Computed values

GGA-PBEsol run on tetragonal NbRu2Pt [P4/mmm], +1.12% shear deformation between [100] and [001] (remark: without LO-TO splitting) finished: ω_max(Γ) = 211 1/cm
PET-OMAD-S (machine-learned potential) run on orthorhombic ZrNbN2 [Pmmn] (remark: without LO-TO splitting) finished: ω_max(Γ) = 560 1/cm
PET-OMat-S (machine-learned potential) run on monoclinic Ba3SrAg4Se6 [Cm], under biaxial strain of -1.5% in the (100) plane (remark: without LO-TO splitting) finished: ω_max(Γ) = 169 1/cm
GGA-PBEsol run on tetragonal FeCo2Pd [P4mm] (remark: without LO-TO splitting) finished: ω_max(Γ) = 285 1/cm
PET-OMat-S (machine-learned potential) run on orthorhombic Hf2AlSiGe [Imm2] (remark: without LO-TO splitting) finished: ω_max(Γ) = 399 1/cm
HSE run on HfSiO4 [I41/amd], +0.5% uniaxial strain along [001] (remark: without LO-TO splitting) finished: ω_max(Γ) = 1025 1/cm; vs lab value: unstrained HfSiO4 (I41/amd): highest zone-centre phonon = 1022 cm⁻¹ (powder, Raman spectroscopy)
GGA-PBEsol run on Ca2ZnGa [Fm-3m], on the lattice of Ca2AuGa (remark: without LO-TO splitting) finished: ω_max(Γ) = 199 1/cm
HSE run on NiTiAl2 [P3m1] (remark: without LO-TO splitting) finished: ω_max(Γ) = 322 1/cm
GGA-PBEsol run on thortveitite-type yttrium disilicate, +2% (001) biaxial strain, out-of-plane dimension fixed (remark: without LO-TO splitting) finished: ω_max(Γ) = 1017 1/cm
r²SCAN run on monoclinic InGa3P2As2 [Pm] (remark: without LO-TO splitting) finished: ω_max(Γ) = 350 1/cm
r²SCAN run on tetragonal Zr3Sc3Ru2Pd4 [I4/mmm] (remark: without LO-TO splitting) finished: ω_max(Γ) = 262 1/cm
r2SCAN+D3(BJ) run on rhombohedral BaPbI [R-3m], ε = +3% along [11-20], all other strain components zero (remark: without LO-TO splitting) finished: ω_max(Γ) = 115 1/cm
HSE run on NbPt3 [Pm-3m], -0.5% biaxial strain in the (001) plane (remark: without LO-TO splitting) finished: ω_max(Γ) = 169 1/cm
r²SCAN run on monoclinic LiBiO2 [C2/c] (remark: without LO-TO splitting) finished: ω_max(Γ) = 577 1/cm
rVV10 run on monoclinic zirconium trisulfide (ZrS3) [P2_1/m] (remark: without LO-TO splitting) finished: ω_max(Γ) = 497 1/cm; vs lab value: highest zone-centre phonon = 529 cm⁻¹ (298 K, Ag mode, Raman)
vdW-DF run on cubic CrIr3 [Pm-3m], +3% uniaxial strain parallel to [111] (remark: without LO-TO splitting) finished: ω_max(Γ) = 179 1/cm